Computed values

Formula; Space group; System; Method; Remark; Result; experimental value
wurtzite beryllium oxide; -; using the r²SCAN-relaxed structure; r2SCAN with independent particles and HSE06's gap, where absorption reaches 1 per μm; -; calculated optical bandgap 9.60 eV; band gap 10.6 eV (wurtzite)
wurtz-stannite AgCd₂GaS₄; -; -; BLYP; -; formation enthalpy -0.63 eV atom⁻¹; -
red lead; P4₂/mbc; -; r2SCAN+rVV10, corrected for spin-orbit coupling; -; calculated band gap 1.47 eV; band gap 2.14 eV (red lead)
rock-salt YbS; Fm-3m; -; BEEF-vdW; -; formation enthalpy -2.13 eV atom⁻¹; formation enthalpy -97.9 kcal/mol, or -2.12 eV/atom (298 K)
aluminum oxyhydroxide; Pmn2₁; -; PBE; -; "elastic stiffness coefficient c33 306 GPa; elastic stiffness coefficient c44 149 GPa; elastic stiffness coefficient c66 116 GPa"; -
zinc-blende ZnSe; F-43m; on the r2SCAN structure; mBJ; -; calculated band gap 2.70 eV; band gap 2.7 eV (p-type)
antifluorite Na2S; Fm-3m; -; SCAN; -; calculated direct band gap 3.15 eV; -
sodium ditungstate; Cmce; -; r2SCAN+D3; of the electrons alone, at long wavelengths; "n 1.77; optical birefringence 0.199"; -
RbBiGeS₄; P2₁/c; -; RPBE; it relaxed far from the starting structure; calculated direct band gap 2.45 eV; -
Pd₃Si; Pnma; -; MS2; -; cell volume per atom 14.2 Å^3/atom; -
L21 Ni₂HfSn; -; -; optB88-vdW; -; "longitudinal acoustic velocity (vL) 4.39 km s⁻¹; transverse sound velocity vt 2.03 km s⁻¹; θD 268 K"; Debye temperature 280 K (calorimetric, low-temperature specific heat)
CsBa₂SnS₄Cl; P2₁/c; -; HSEsol; -; calculated direct band gap 3.77 eV; -
Na₃Si₁₇; Fd-3m; -; RPBE; -; cell volume per atom 20.6 Å^3/atom; -
Zr₃Al; Pm-3m; -; LDA; -; net magnetization 0.00 Bohr magnetons per atom; -
rhombohedral Sb2Te3; R-3m; -; r2SCAN0; -; cell volume per atom 33.9 Å^3/atom; volume 31.24 Å³/atom (diffraction)
barium orthovanadate; R-3m; -; r2SCAN+rVV10; without LO-TO splitting; highest phonon wavenumber at q = 0 (without LO–TO splitting) 875 1/cm; -
vysotskite (palladium sulfide); -; -; PBE0; -; calculated band gap 1.53 eV; band gap 1.6 eV
iridarsenite (IrAs2); P21/c; -; HSE06; -; formation enthalpy -0.65 eV atom⁻¹; -
TlAsSe₂; P2₁/c; -; r2SCAN+D3; -; cell volume per atom 27.7 Å^3/atom; volume 27.29 Å³/atom (293 K, diffraction)
cooperite (platinum(II) sulfide); -; using the r²SCAN-relaxed structure; r2SCAN with spin-orbit coupling; -; calculated band gap 0.70 eV; band gap 0.64 eV (thermal gap)
MgIn2S4; Imma; -; AM05; -; bulk modulus 70 GPa; -
calcite-type iron borate; -; -; PBEsol; -; highest Γ-point phonon frequency including LO-TO splitting 1258 1/cm; -
CsCl-type ScCu; -; -; MS2; -; cell volume per atom 16.9 Å^3/atom; volume 17.26 Å³/atom (diffraction)
CdCl2-type cobalt chloride; -; -; B3LYP; it relaxed far from the starting structure; static dielectric constant ε0 4.3; -
Aurivillius-phase strontium bismuth niobate; Cmc2₁; -; r2SCAN+D4; -; highest Γ-point phonon frequency including LO-TO splitting 892 1/cm; -
barium manganite; P6₃mc; -; PBEsol; -; formation enthalpy -2.39 eV atom⁻¹; -
phenacite-type germanium nitride; -; -; vdW-DF-cx; -; formation enthalpy -0.17 eV atom⁻¹; Ge3N4 (phase not stated): formation enthalpy -65.27 kJ/mol (298 K)
osmium sesquisilicide; Pbcn; -; PET-OMat (a learned potential that was trained on PBE), at its own relaxed structure and not DFT's; -; formation enthalpy -0.43 eV atom⁻¹; formation enthalpy -49.5 kcal/mol (298 K)
manganese orthosilicate; Pnma; -; PBE0; -; θD 521 K; Debye temperature 535 K (300 K, from elastic constants)
PbF2; Fm-3m; -; r2SCAN+D4; -; calculated direct band gap 5.08 eV; band gap 5.0 eV (cubic)
2-manganese tetraphosphide; P-1; -; BLYP; -; calculated direct band gap 0.45 eV; MnP4 (monoclinic 8-layer (8L), C2/c): band gap 0.28 eV (single crystal, thermal gap, twice the resistivity activation energy, resistivity vs temperature)
aluminum nitride; -; -; OFR2; -; bulk modulus 202 GPa; bulk modulus 210 GPa (wurtzite, derived from measured elastic constants)